TaSSe, sheet, on the lattice of MoSSe | MS2 | density of states within about 0.2 eV of the Fermi level 0.810 states/eV per atom
TiSiO4 [F-43m] | PBE+rVV10L | volume 20.9 Å³/atom
Na$_{2}$La$_{2}$Si$_{3}$O$_{10}$ [I4/mmm, no. 139], -1.6% biaxial strain in the (001) plane | B3LYP | calculated band gap 4.49 eV
LiCoF4 [P21/c] | DFT-PBE (remark: not the ground state) | lowest optical phonon at the zone centre (negative if imaginary) 60.14 cm⁻¹
L11 PtPd [R$\bar{3}$m, no. 166], -3% biaxial strain in the (0001) plane, other dimensions held | DFT-PBEsol | lowest optical phonon at the zone centre (negative if imaginary) 108.0 cm⁻¹
Ni$_{3}$Cu$_{3}$Sn$_{2}$ [Pm, no. 6] | WC (remark: doubtful: it includes the strain energy of another functional's geometry) | formation energy -0.12 eV/atom
ordered GaSb$_{0.25}$As$_{0.75}$ [P$\bar{4}$3m, no. 215], on the lattice of In4SbAs3 | GFN1-xTB (tight binding) | lowest optical phonon at the zone centre (negative if imaginary) 63.16 cm⁻¹
GeBi$_{2}$Sb$_{2}$Te$_{7}$ [P$\bar{3}$m1, no. 164], -3% uniaxial strain along [11-20] | rev-vdW-DF2 | energy relative to the unstrained cell 5.293 meV/atom | uniaxial stress, positive in tension -1.724 GPa
ZnAl [Pm$\bar{3}$m, no. 221] | PET-MAD-S 1.6 (machine-learned potential) | volume 15.5 Å³/atom
tungsten trioxide (WO$_{3}$) [P4/nmm, no. 129], -3% biaxial strain in the (001) plane | DFT-PBE | volume 14.0 Å³/atom; vs experimental value: unstrained WO3 (P4/nmm): volume = 13.83 Å³/atom (diffraction)
orthorhombic Ti$_{3}$Sn, +2% uniaxial strain along [010] | DFT-r2SCAN | volume 18.0 Å³/atom
Ba$_{2}$SbI [P4/mmm, no. 123], +2.4% biaxial strain in the (001) plane | revPBE+D3(BJ) | calculated band gap 0.00 eV
TiPtAl$_{2}$ [Fm$\bar{3}$m, no. 225], on the lattice of TiNiAl2 | DFT-PBE | bulk modulus 190 GPa
Heusler LiAg$_{2}$In [Fm$\bar{3}$m, no. 225], -1% uniaxial strain along [111] | CHGNet 0.3.0 (machine-learned potential) | energy relative to the unstrained cell 0.167 meV/atom | uniaxial stress, positive in tension -0.319 GPa
Cd$_{5}$HgSe$_{3}$Te$_{3}$ [Cm, no. 8], +0.5% uniaxial strain along [100] | Stillinger-Weber (force field) | volume 30.9 Å³/atom
ordered Ge$_{0.5}$Sn$_{0.5}$O$_{2}$ [Cmmm, no. 65] | DFT-PBEsol | hole mass (harmonic mean over directions) 1.327 m_e
Ba$_{2}$SrZr$_{2}$SnO$_{9}$ [P3m1, no. 156], +1% biaxial strain in the (0001) plane | DFT-PBE (remark: doubtful) | hole mass (harmonic mean over directions) 1.212 m_e
ordered Hf$_{0.5}$Zr$_{0.5}$N [P3m1, no. 156] | PET-OMat-S (machine-learned potential) | formation energy -1.77 eV/atom
InTlNSb [P3m1, no. 156] | DFT-PBEsol | lowest optical phonon at the zone centre (negative if imaginary) 27.46 cm⁻¹
orthorhombic LaScO3 [Pnma] | DFT-r2SCAN | mean electron effective mass 1.27 m_e
K$_{5}$LiS$_{6}$ [Amm2, no. 38] | DFT-PBE | density 1.816 g/cm³ | mean distance to the nearest neighbour 2.598 Å | lattice constant a 5.819 Å | lattice constant b 14.92 Å | lattice constant c 8.314 Å | mean distance from the K site to its 6 nearest neighbours 3.213 Å
Al2SeS [P63mc] | PET-OMat-S+D3(BJ) (machine-learned potential) | elastic constant C44 8.77 GPa | Poisson's ratio (Hill average) 0.256
NaBaIn$_{3}$P$_{4}$ [P$\bar{4}$3m, no. 215] | MS2 (remark: doubtful: it includes the strain energy of another functional's geometry) | formation energy -0.26 eV/atom
PtPd5Si3 [Amm2], +2.25% uniaxial strain along [001] | DFT-PBE | density of states within about 0.2 eV of the Fermi level 0.205 states/eV per atom | energy relative to the unstrained cell 1.902 meV/atom | uniaxial stress, positive in tension 1.871 GPa